Q: What does PET-OMAD-S (machine-learned potential) give for C2SiTa (P3m1) (+1% equibiaxial strain in (0001))?
A: The energy relative to the unstrained cell is 2.789 meV/atom and the mean in-plane stress, positive in tension is 3.633 GPa.

Q: What does PET-OMAD-S (machine-learned potential) give for alpha-germanium(IV) nitride (under uniaxial strain of -1.5% in the [1-100] direction)?
A: The volume is 12 Å³/atom.

Task: estimate the SevenNet-l3i5 (machine-learned potential) result for delafossite CuO2Rh.
Answer: volume 12 Å³/atom
When CuO2Rh (R-3m) is measured, the volume is 11.71 Å³/atom (diffraction).

Task: estimate the PBE+D3(BJ) result for AlAs3B5N3 (C2) (in the AlB5N3P3 lattice).
Answer: mean distance to the nearest neighbour 1.619 Å and mean distance from the As site to its first shell of neighbours 1.981 Å

Q: What does PBE+U give for CoCs4F12Fe3 (R-3m)?
A: The largest spin moment on one atom is 3.770 μB.

Task: estimate the AM05 result for Al3Rh (R-3m).
Answer: density of states within about 0.2 eV of the Fermi level 0.450 states/eV per atom and mean Fermi velocity 5.986 10⁵ m/s

Task: estimate the PBE result for Os4PdRu (Cmme) (in the PdRuFe4 lattice).
Answer: density of states within about 0.4 eV of the Fermi level 1.313 states/eV per atom

Q: What does GFN1-xTB (tight binding) give for PtS (platinum monosulfide) (P4_2/mmc) (+1% equibiaxial strain in (100))?
A: The energy relative to the unstrained cell is 1.700 meV/atom and the mean in-plane stress, positive in tension is 1.417 GPa.

Q: What does revPBE+D3(BJ) give for wurtzite GaN (P63mc) (+2% biaxial strain in the (0001) plane)?
A: The energy relative to the unstrained cell is 11.04 meV/atom and the mean in-plane stress, positive in tension is 7.570 GPa.

Q: What does MACE-MPA-0 (machine-learned potential) give for Pd3Ru2PtSi3 (Amm2)?
A: The volume is 14 Å³/atom.

Q: What does optB88-vdW give for FeNi (Pm-3m)?
A: The net magnetic moment is 1.7 μB/atom.
Experimentally, Fe0.5Ni0.5 (alloy, Fm-3m) has a saturation moment per atom of 1.56 μB (single crystal, 300 K, disordered, volume magnetization).

Task: estimate the GFN1-xTB (tight binding) result for a sheet of PtSe8SnZr2 (-1.6% uniaxial strain along the shortest lattice vector).
Answer: energy relative to the unstrained cell 1.308 meV/atom and uniaxial stress, positive in tension -0.605 N/m

Task: estimate the LDA result for Ge7Pb (Pmm2).
Answer: elastic Debye temperature 300.8 K

Task: estimate the r2SCAN result for CuNi (I4_1/amd) (+2.25% equibiaxial strain in (001)) (remark: doubtful: it includes the strain energy of another functional's geometry).
Answer: energy relative to the unstrained cell 9.737 meV/atom

Q: What does PBEsol give for Au3Pb (Fm-3m)?
A: The density of states within about 0.2 eV of the Fermi level is 0.241 states/eV per atom and the mean Fermi velocity is 10.47 10⁵ m/s.

Q: What does PBE give for TiSiO4 (titanium orthosilicate) (Cmmm) (+2.4% strain along the [100] axis, no transverse cell relaxation)?
A: The mean distance to the nearest neighbour is 1.859 Å, the shortest distance from Si to its first shell of neighbours is 1.816 Å and the longest distance from Si to its first shell of neighbours is 1.881 Å.

Task: estimate the rev-vdW-DF2 result for OSSn (P3m1).
Answer: lowest optical phonon at the zone centre (negative if imaginary) 226.9 cm⁻¹

Q: What does PBE+U give for Gd3TiSb5 (P63/mcm)?
A: The net magnetic moment is 0.8 μB/atom.

Q: What does SevenNet-l3i5 (machine-learned potential) give for Ce2HfO6 (P-3m1)?
A: The formation energy is -3.4 eV/atom.

Task: estimate the PBEsol result for Si5C3 (P-43m).
Answer: formation energy 0.2 eV/atom

Q: What does PBE give for DyCoSi (Pnma)?
A: The lattice constant a is 6.917 Å, the lattice constant b is 4.191 Å and the lattice constant c is 6.842 Å.
In experiments on it, a = 6.866, b = 4.158, c = 7.086 Å (diffraction, on the paper's own axes).

Task: estimate the PBE result for ZnAl2O4 spinel (Fd-3m) (-0.8% uniaxial strain along [001]).
Answer: energy relative to the unstrained cell 0.364 meV/atom and uniaxial stress, positive in tension -1.375 GPa

Q: What does PBE give for Fe2Ge2RhTb (Cmmm)?
A: The formation energy is -0.5 eV/atom.

Q: What does GFN1-xTB (tight binding) give for CdPb4Se5 (I4/mmm)?
A: The lowest optical phonon at the zone centre (negative if imaginary) is 22.00 cm⁻¹.

Task: estimate the PBEsol result for Sn2HfGeAs4 (Cm).
Answer: volume 28 Å³/atom

Q: What does LDA give for GeN8Si3Sn2 (Pm) (remark: doubtful)?
A: The hole mass (harmonic mean over directions) is 2.161 m_e.

Task: estimate the revPBE result for BaSrTi2O6 (BST50) (P4/mmm) (+1.2% equibiaxial strain in (100)).
Answer: volume 13 Å³/atom

Task: estimate the PBEsol result for As2Mn3P2W (Pm) (+1.2% equibiaxial strain in (001)).
Answer: net magnetic moment 0.7 μB/atom

Q: What does PBE+D3(BJ) give for SnPtSe4 (P3m1) (on the lattice of SnPtS4)?
A: The density of states within about 0.2 eV of the Fermi level is 0.207 states/eV per atom.

Task: estimate the optB88-vdW result for RhNi3Al4 (P4/mmm).
Answer: volume 13 Å³/atom

Q: What does RPBE give for a sheet of In2O5Zn2?
A: The theoretical smallest direct gap is 1.822 eV.

Task: estimate the PET-OMat-S (machine-learned potential) result for GeNa6Te (P-6m2).
Answer: shear modulus (Hill average) 6.55 GPa, Young's modulus (Hill average) 17.32 GPa, elastic constant C11 27.64 GPa, elastic constant C12 18.62 GPa, elastic constant C13 5.46 GPa and elastic constant C33 33.05 GPa